rhombohedral C5N4 [R3c], +4.5% shear deformation between [1-100] and [11-20]; DD-RSH-CAM; calculated minimum direct band gap 10.26 eV
tetragonal AuBaGe3 [I4mm]; SOGGA11; calculated energy band gap 0.00 eV
Ti2NbCu6 [P6/mmm], at 4.5 GPa; SevenNet-0 (machine-learned potential); volume 13.3 A^3/atom
VGaF3 [Pm-3m], +2% biaxial strain in the (001) plane; PBEsol+DMFT; largest screened d-shell local moment in the paramagnetic phase 2.951 Bohr magnetons; largest instantaneous d-electron local moment 2.991 Bohr magnetons
monoclinic CuNa2NiO4 [P2/m]; vdW-DF; magnetic moment 0.31 μ_B/atom
monoclinic Al2LuMg3N3O3 [C2/m]; r2SCAN meta-GGA; bulk modulus B_0 192 GPa
brookite TiO2 [Pbca], +1.5% biaxial strain in the (001) plane; GFN1-xTB (tight binding); volume 9.8 A^3/atom; vs lab value: unstrained TiO2 (Pbca): volume 10.72 Å³/atom (diffraction)
Sr3Ge2O7 [I4/mmm], -3% uniaxial strain along [110]; r2SCAN meta-GGA; hole eff. mass (directional harmonic avg.) 1.095 m_e; total energy per atom referenced to zero strain 10.28 meV/atom; longitudinal stress in uniaxial tension (+) or compression (−) -8.931 GPa
rhombohedral Hf3S6Se2Ti [R-3m]; GGA-PBEsol; enthalpy of formation -1.46 eV per atom
B2 RuAl [Pm-3m]; r2SCAN meta-GGA; calculated energy band gap 0.00 eV; vs lab value: band gap 0 eV (metallic, no gap)
tetragonal NbRu3 [I4/mmm], under uniaxial strain of -1.2% in the [001] direction; MS1; volume 14.4 A^3/atom
rhombohedral Al2HfN4V [R3m]; r2SCAN meta-GGA; density of electronic states g(E) within roughly 0.2 eV on either side of the Fermi level 0.212 states/eV per atom
rhombohedral Cr2HfN5Ti2 [R3m], ordering with R3m symmetry, 30% of pairs unlike; HSEsol (remark: not the ground state); magnetic moment 0.44 μ_B/atom
trigonal HfInTi3Zr3 [P3m1]; GGA-PBEsol; volume 19.9 A^3/atom
triclinic C16H48Ge4Al2P2 [P-1]; GW (G0W0 from PBE); calculated energy band gap 6.02 eV
AgAlZrTe4 [I-4]; GGA-PBEsol; volume 32.5 A^3/atom
monoclinic As2BaMnO8 [C2/m]; GGA-PBEsol; magnetic moment 0.25 μ_B/atom
triclinic Cd2MgY2Zn2 [P1]; r2SCAN meta-GGA; mass density 5.988 g/cm3; mean NN distance 2.747 Å; lattice parameter a 5.779 Å; lattice parameter b 7.441 Å; c 8.087 Å
tetragonal CoLaPdSb2 [P4/nmm]; r2SCAN meta-GGA; volume 21.0 A^3/atom
orthorhombic Co10FeNi [Pmm2], 20 GPa; HSEsol; calculated energy band gap 0.00 eV
tetragonal CdCrPt2 [P4/mmm], under uniaxial strain of +2.4% in the [110] direction; GGA-PBEsol; magnetic moment 0.00 μ_B/atom
Ti2Pd3NiGe3 [Amm2], -1.5% biaxial strain in the (001) plane; PET-MAD-S 1.6 (machine-learned potential); total energy per atom referenced to zero strain 4.874 meV/atom; direction-averaged in-plane stress σ_ip (positive for tension) -3.435 GPa
InHgGaF6 [P312]; r2SCAN meta-GGA; enthalpy of formation -2.20 eV per atom
Zr4IrRhCo2 [Amm2]; GGA-PBEsol; density of electronic states g(E) within roughly 0.2 eV on either side of the Fermi level 0.526 states/eV per atom